First-principles data

PET-OMat-S (machine-learned potential) gives RbCsB2C14 (#44) an atomic volume of 14.6 A^3/atom.
PBEsol gives W2Ta2CN3 (#156) an atomic volume of 10.4 A^3/atom.
PBEsol predicts that tungsten molybdenum oxide (WMoO6) (#38) has an atomic volume of 14.0 A^3/atom.
PBE gives TiIn (P-6m2) an atomic volume of 20.1 A^3/atom.
r2SCAN gives niobium nitride (Nb2N3) (#164) an atomic volume of 10.5 A^3/atom.
PBEsol predicts that cristobalite-like germanium(IV) selenide (#122) has an atomic volume of 26.7 A^3/atom.
r2SCAN gives ScInN2 (P4/mmm) an atomic volume of 12.0 A^3/atom.
MACE-MPA-0 (machine-learned potential) predicts that β-quartz germanium oxide has an atomic volume of 16.8 A^3/atom. Experiment gives GeO2 (P42/mnm) a volume of 9.21 Å³/atom (diffraction).
LDA gives Na2Au intermetallic (#140) an atomic volume of 23.2 A^3/atom. Experiment gives it a volume of 25.31 Å³/atom (diffraction).
revPBE predicts that tantalum tungsten carbide (Ta3W2C5) (#71) has an atomic volume of 11.0 A^3/atom.
PBE gives Sn3SiSSe7 (#1) an atomic volume of 32.4 A^3/atom.
PBEsol gives magnesium silicon arsenide (#156) an atomic volume of 23.9 A^3/atom.